half-Heusler YbPdSb: theory against experiment

### Volume
| source | value | notes |
|---|---|---|
| r2SCAN+rVV10 | 23.26 Å³/atom | calculated |
| SevenNet-l3i5 (machine-learned potential) | 24.26 Å³/atom | calculated |
| HISS | 24.37 Å³/atom | calculated |
| LAK | 24.88 Å³/atom | calculated |
| DFT-PBEsol | 23.03 Å³/atom | calculated |
| DFT-r2SCAN | 23.63 Å³/atom | calculated |
| DFT-HSE06 | 24.38 Å³/atom | calculated |
| experiment | 22.42 Å³/atom | diffraction |
| experiment | 22.58 Å³/atom | diffraction |

### Lattice constant a
| source | value | notes |
|---|---|---|
| DFT-r2SCAN | 6.574 Å | calculated |
| experiment | 6.456 Å | X-ray diffraction |
| experiment | 6.462 Å | MgAgAs type |